hcp Sn (P63/mmc) (at 3 GPa) was studied in GFN1-xTB (tight binding), where its mean atomic volume equals 19.7 Å³/atom. Measurements on Sn (I41/amd) at ambient pressure find a volume of 27.06 Å³/atom (298 K, diffraction).
Sc4InN5 (I4/m) (+1% biaxial strain in the (001) plane) was studied in DFT (LDA), where its calculated Eg (direct) equals 1.451 eV.
Within DFT-PBE, Ag2NiSn (Pmmn) is found to have an average DOS within approximately ±0.2 eV of the Fermi level of 0.409 states/eV per atom.
Nb2CSn MAX phase was studied in DFT-r2SCAN, where its E_f equals -0.52 eV/atom.
ScHf4AlN2 (P-6m2) was studied in MACE-MPA-0 (machine-learned potential), where its incompressibility equals 130 GPa.
orthorhombic Nb1 Si2 Ti1 (Pmmm, #47) was studied in SCAN, where its mean atomic volume equals 15.1 Å³/atom.
NbCu (P4/mmm) was studied in DFT-PBE, where its E_f equals 0.08 eV/atom.
rhombohedral Ge3 N8 Zr3 (R-3m, #166) was studied in SevenNet-0 (machine-learned potential), where its mean atomic volume equals 12.1 Å³/atom.
Within PBE+rVV10L, trigonal S6 Ti2 Zr1 (P-3m1, #164) (keeping the ZrSn2S6 lattice) is found to have a calculated band-gap energy of 0.30 eV.
rock-salt AgCl (Fm-3m) (-1.5% uniaxial strain along [110]) was studied in DFT-PBEsol (remark: doubtful), where its direction-averaged hole mass mh (harmonic mean) equals 0.647 mₑ.
Within DFT-PBE, orthorhombic Al2 Sn1 Zr1 (Pmm2, #25) (+2% strain applied along the [100] axis) (remark: doubtful: the differences between the cells may be largely numerical noise or rounding) is found to have a mean nearest-neighbour distance of 2.968 angstrom and a distance from aluminum to the closest atom in its first coordination shell of 2.952 angstrom.
tetragonal Mg1 Mn3 S4 (P-4m2, #115) was studied in DFT-PBEsol, where its direction-averaged hole mass mh (harmonic mean) equals 2.056 mₑ and its maximum local spin moment equals 3.918 μ_B.
Within DFT (LDA), monoclinic Al1 B5 N6 (Cm, #8) (under biaxial strain of -2.4% in the (100) plane) is found to have a mean atomic volume of 6.2 Å³/atom.
CrMnB8 (C2/m) was studied in r²SCAN+rVV10, where its calculated band-gap energy equals 0.00 eV.
An ultrathin sheet of Sn1 Te4 V1 was studied in DFT-PBE (remark: doubtful), where its average DOS within approximately ±0.2 eV of the Fermi level equals 0.461 states/eV per atom.
cubic O6 Sn1 Sr1 Ti2 (Fm-3m, #225) was studied in revPBE, where its calculated Eg (direct) equals 1.666 eV.
monoclinic Ge1 Lu2 O7 Si1 (Pm, #6) was studied in HSE06@PBE, where its calculated Eg (direct) equals 5.911 eV.
rhombohedral ordered Hf0.75Ti0.25N (R-3m, #166) was studied in vdW-DF-cx, where its average DOS within approximately ±0.2 eV of the Fermi level equals 0.311 states/eV per atom.
orthorhombic Cu1 Fe1 Ni1 Pd1 (Pmm2, #25) was studied in EAM (force field), where its incompressibility equals 141 GPa.
hexagonal Ge1 Ni3 Pd3 Si2 (P-6, #174) (under biaxial strain of +1.5% in the (0001) plane) was studied in DFT-PBE, where its calculated band-gap energy equals 0.00 eV.
cubic In2 O7 Si2 (Fd-3m, #227) (pressure: 6 GPa) was studied in GLLB-SC, where its calculated band-gap energy equals 4.33 eV.
Within MACE-MPA-0+D3(BJ) (machine-learned potential), YSc6N7 (C2/m) (+2% biaxial strain in the (010) plane) is found to have a total energy per atom referenced to zero strain of 12.89 meV per atom and a half-trace of the in-plane stress tensor (compression negative) of 8.578 GPa.
Within GW (G0W0 from PBE), cuprite Cu2O (+2% strain applied along the [111] axis) is found to have a calculated band-gap energy of 1.00 eV. Measurements on unstrained Cu2O (Pn-3m) find a band gap of 2.2 eV (direct).
Within DFT-r2SCAN, tetragonal Co1 O6 Ru1 Sb2 (P4mm, #99) (pressure: 4 GPa) is found to have an average DOS within approximately ±0.2 eV of the Fermi level of 0.314 states/eV per atom.
Within DFT-PBEsol, cubic Ni2 Si1 V1 (Fm-3m, #225) (remark: without LO-TO splitting) is found to have a top zone-centre optical mode of 301 1/cm.
An ultrathin sheet of Br2 Ti1 (uniaxial strain of +2.4% parallel to the shortest primitive vector, no Poisson relaxation) was studied in r²SCAN+rVV10, where its CBM depth below vacuum equals 4.33 eV.
orthorhombic Ga1 Se1 Te1 Tl1 (Fmmm, #69) (under uniaxial strain of +1.6% in the [100] direction, other dimensions fixed) was studied in DFT-PBEsol, where its mean nearest-neighbour distance equals 2.733 angstrom, its distance from selenium to the closest atom in its first coordination shell equals 2.461 angstrom and its maximum first-shell Se–neighbour separation r_max equals 2.461 angstrom.
monoclinic Ge1 Hf1 O8 Si1 Sn1 (Cm, #8) was studied in DFT-r2SCAN (remark: doubtful: it includes the strain energy of another functional's geometry), where its E_f equals -2.45 eV/atom.
Ga2BiI (P3m1) was studied in DFT (LDA) (remark: doubtful: it includes the strain energy of another functional's geometry), where its E_f equals -0.04 eV/atom.
Within vdW-DF-C09, rhombohedral Mn1 W3 (R-3m, #166) (keeping the W3Re lattice) is found to have an average DOS within approximately ±0.2 eV of the Fermi level of 0.841 states/eV per atom, an average electron speed at the Fermi level of 4.226 10⁵ m/s, a spin polarization around the Fermi energy of 43.58 % and a maximum local spin moment of 1.654 μ_B.
Within DFT-PBEsol, GeSi5N8 (Pm) (-2% biaxial strain in the (001) plane) is found to have a mean atomic volume of 10.5 Å³/atom.
Within PBE+D3(BJ), monoclinic Pt1 S4 Zr1 (P2/m, #10) (under biaxial strain of -2% in the (100) plane) is found to have a maximum first-shell S–neighbour separation r_max of 2.538 angstrom and an out-of-plane strain ε⊥ for the (100) orientation of 1.641 %.